Calculated properties

DFT-PBEsol gives Ca2Rh3Pt2B4 in Fmmm an elastic Debye temperature of 378.2 K.

DFT (LDA) gives Sb3InSe2S2Te2 in Cm (remark: doubtful) an electron effective mass of 0.16 m_e.

DFT-HSE06 predicts that HgPbZn3S3Te2 in Cm (constrained to the CdHgZn3S3Te2 lattice) has a computed band gap of 1.79 eV.

DFT-r2SCAN gives Cu2SnTe3 in Imm2 (biaxially strained by +1% in the (010) plane) (remark: without LO-TO splitting) a highest zone-center phonon of 183 cm-1.

DFT-HSE06 predicts that Hf2Ti2O in P4/mmm (-1% [110] uniaxial strain) has a volume of 16.0 Å³/atom.

PET-OMat-S (machine-learned potential) predicts that CsCl-type CoSi in Pm-3m (+1% uniaxial strain along [001], other dimensions held) has a lowest optical phonon at the zone centre (negative if imaginary) of 257.3 cm⁻¹.

PET-OMAD-S (machine-learned potential) predicts that Sc3AlPb in Pm-3m (remark: without LO-TO splitting) has a highest zone-center phonon of 448 cm-1.

DFT (LDA) predicts that ordered InGaGeTe2.5Se0.5 in Amm2 (remark: doubtful: it includes the strain energy of another functional's geometry) has an energy of mixing from InGeGaTe3 and InGeGaSe3 in the I4mm structure of 14.41 meV/atom.

DFT-r2SCAN gives TiNb2Ta2N5 in P3m1 a formation energy of -1.39 eV/atom.

r²SCAN+D3(BJ) gives tungstenite (tungsten disulfide) in P63/mmc ([0001]–[1-100] shear strain: +2.25%) a computed smallest direct gap of 1.898 eV. When unstrained WS2 (P63/mmc) is measured, the smallest direct gap is 1.98 eV (300 K, A exciton transition energy, exciton binding not added).

DFT-HSE06 gives TaRh2Al in P4/mmm a density of states within about 0.4 eV of the Fermi level of 0.416 states/eV per atom.

DFT-PBEsol gives LaMnBiO6 in P312 (remark: not the ground state) an electron effective mass of 0.57 m_e.

DFT (LDA) gives Na2TaBiO6 in R3 a mean electronic relative permittivity of 5.695, a long-wavelength refractive index (mean over directions) of 2.386 and a birefringence (extraordinary less ordinary index) of 0.038.

DFT-PBEsol gives K2AlO2F in P-3m1 a formation energy of -2.41 eV/atom.

DFT-PBEsol gives RbKCaH4 in I4mm (remark: doubtful) a hole mass (harmonic mean over directions) of 1.896 m_e.

rev-vdW-DF2 predicts that ordered WAl0.5Ga0.5S4 in Cm has a volume of 18.7 Å³/atom.

DFT-r2SCAN gives NaLiCdSiS2Se2 in P1 a computed band gap of 2.19 eV.

PET-OMAD-S (machine-learned potential) predicts that CdBiP in I212121 has a bulk modulus of 37 GPa.

DFT-r2SCAN gives Mg5HgS2Se2Te2 in P1 a formation energy of -1.17 eV/atom.

PET-OMAD-S (machine-learned potential) predicts that YAuCuSi2 in I-4m2 has a lowest optical phonon at the zone centre (negative if imaginary) of 87.81 cm⁻¹.

TASK predicts that Al6As5Sb in C222 has a hole mass (harmonic mean over directions) of 0.292 m_e.

DFT-r2SCAN gives ordered Ge0.25Si0.75 in Pmmn (biaxially strained by +1.5% in the (001) plane) a computed band gap of 0.52 eV.

WC gives indium antimonide (-1.2% [001] uniaxial strain) a volume of 34.5 Å³/atom. Measurements on unstrained InSb (F-43m) find a volume of 33.98 Å³/atom (diffraction).

DFT-r2SCAN predicts that ordered Hg0.25Zn0.75O in P-4m2 has a volume of 13.0 Å³/atom.

DFT-PBEsol gives K2SnHfSe4 in P2/m ([100]–[010] shear strain: +3.38%) an energy relative to the unstrained cell of 3.028 meV/atom and a shear stress of 1.050 GPa.

MGGAC predicts that sodium hexachlorotitanate in P-3m1 (remark: doubtful) has an electron effective mass of 2.57 m_e.

DFT-PBEsol predicts that ZrNb4VN6 in R3 has a formation energy of -1.37 eV/atom.

DFT-r2SCAN predicts that ScGaAl in P4/nmm has a computed band gap of 0.00 eV.

HISS gives Hf2CuPd in Fm-3m a density of states within about 0.2 eV of the Fermi level of 0.765 states/eV per atom and a mean Fermi velocity of 4.543 10⁵ m/s.

PBEsol+D3 gives Na3H3I2ClBr3 in Cm (remark: doubtful: it includes the strain energy of another functional's geometry) a formation energy of -1.01 eV/atom.

DFT-r2SCAN predicts that MgZnSb2O7 in C2 has a density of 4.870 g/cm³, a mean distance to the nearest neighbour of 1.916 Å, a lattice constant a of 6.357 Å, a lattice constant b of 9.242 Å, a lattice constant c of 5.218 Å and a β of the conventional cell of 97.96 °.

PET-OMat-S (machine-learned potential) gives Pb3SnSe3Te in R3m (biaxially strained by -2% in the (0001) plane) a lowest optical phonon at the zone centre (negative if imaginary) of 27.79 cm⁻¹.